Simulation summary

According to BLYP, AlZr$_3$ in Pm$\bar{3}$m has a V/N of 21.8 Å³/atom. Experimentally, it has a volume of 21.18 Å³/atom (diffraction).